First-principles data

tetragonal PdSi2 in I4/mcm
functional: DFT (r2SCAN)
density: 6.039 g/cm³
mean distance to the nearest neighbour: 2.453 Å
lattice constant a: 5.761 Å
lattice constant c: 5.387 Å
mean distance from the Pd site to its 10 nearest neighbours: 2.605 Å

Sn3Se4Te2 in P-3m1
functional: r2SCAN+rVV10
density: 6.045 g/cm³
mean distance to the nearest neighbour: 2.779 Å
lattice constant a: 3.917 Å
lattice constant c: 19.16 Å
mean distance from the Sn site to its 6 nearest neighbours: 2.797 Å

trigonal Mg3Ga3Si2TaO14 in P321
functional: DFT (r2SCAN)
density: 4.869 g/cm³
mean distance to the nearest neighbour: 1.785 Å
lattice constant a: 7.795 Å
lattice constant c: 4.817 Å
mean distance from the Mg site to its 4 nearest neighbours: 2.086 Å

monoclinic Ca3NbVO8 in Cm
functional: hybrid DFT (HSE06)
density: 3.573 g/cm³
mean distance to the nearest neighbour: 1.881 Å
lattice constant a: 10.39 Å
lattice constant b: 5.712 Å
lattice constant c: 6.693 Å
β of the conventional cell: 113.4 °

tetragonal CaMg2Pd3 in P4/mmm
functional: DFT (r2SCAN)
density: 6.440 g/cm³
mean distance to the nearest neighbour: 2.786 Å
lattice constant a: 3.256 Å
lattice constant c: 9.919 Å
mean distance from the Pd site to its first shell of neighbours: 2.982 Å

hexagonal Ge3P4 in P63/m
functional: DFT (r2SCAN)
density: 3.435 g/cm³
mean distance to the nearest neighbour: 2.334 Å
lattice constant a: 10.01 Å
lattice constant c: 3.810 Å
mean distance from the P site to its 3 nearest neighbours: 2.346 Å

tetragonal Cs2TaOBrF4 in I4mm
functional: DFT (r2SCAN)
density: 4.497 g/cm³
mean distance to the nearest neighbour: 2.292 Å
lattice constant a: 6.963 Å
lattice constant c: 9.421 Å
mean distance from the F site to its first shell of neighbours: 1.941 Å

Cu2GeS2Se in Imm2
functional: DFT (r2SCAN)
density: 4.910 g/cm³
mean distance to the nearest neighbour: 2.279 Å
lattice constant a: 3.828 Å
lattice constant b: 11.26 Å
lattice constant c: 5.379 Å
mean distance from the Ge site to its 4 nearest neighbours: 2.343 Å

monoclinic BiSbTe2S in P2/m
functional: r2SCAN+D3(BJ)
density: 6.651 g/cm³
mean distance to the nearest neighbour: 2.951 Å
lattice constant a: 7.294 Å
lattice constant b: 4.201 Å
lattice constant c: 10.36 Å
β of the conventional cell: 103.6 °

tetragonal Hf3Ni in P4/mmm
functional: DFT (PBEsol)
density: 13.49 g/cm³
mean distance to the nearest neighbour: 2.816 Å
lattice constant a: 3.142 Å
lattice constant c: 7.410 Å
mean distance from the Hf site to its first shell of neighbours: 3.026 Å

orthorhombic LaAgAu3 in Imm2
functional: DFT (r2SCAN)
density: 12.79 g/cm³
mean distance to the nearest neighbour: 2.763 Å
lattice constant a: 4.912 Å
lattice constant b: 6.643 Å
lattice constant c: 6.667 Å
mean distance from Au to its 9 nearest neighbours: 2.999 Å

monoclinic KAlSe2 in C2
functional: DFT (r2SCAN)
density: 2.709 g/cm³
mean distance to the nearest neighbour: 2.607 Å
lattice constant a: 12.61 Å
lattice constant b: 7.315 Å
lattice constant c: 6.111 Å
β of the conventional cell: 103.1 °

orthorhombic silicon diselenide
functional: r2SCAN+D3(BJ)
density: 3.683 g/cm³
mean distance to the nearest neighbour: 2.281 Å
lattice constant a: 5.941 Å
lattice constant c: 5.839 Å
mean distance from the Se site to its 2 nearest neighbours: 2.281 Å
measured: density 3.65 g/cm³, a = 5.998 Å (structure determination, on the paper's own axes)

trigonal CaPr2S3 in P-3m1
functional: DFT (PBEsol)
density: 5.138 g/cm³
mean distance to the nearest neighbour: 2.809 Å
lattice constant a: 3.961 Å
lattice constant c: 9.947 Å
mean distance from the Pr site to its 6 nearest neighbours: 2.834 Å

monoclinic LaInGe in C2/m
functional: DFT (r2SCAN)
density: 6.997 g/cm³
mean distance to the nearest neighbour: 2.930 Å
lattice constant a: 11.77 Å
lattice constant b: 4.391 Å
lattice constant c: 7.469 Å
β of the conventional cell: 126.6 °

tetragonal Au2AgPdIn2 in P-4m2
functional: DFT (r2SCAN)
density: 10.91 g/cm³
mean distance to the nearest neighbour: 2.795 Å
lattice constant a: 4.086 Å
lattice constant c: 7.640 Å
mean distance from the Pd site to its 8 nearest neighbours: 2.841 Å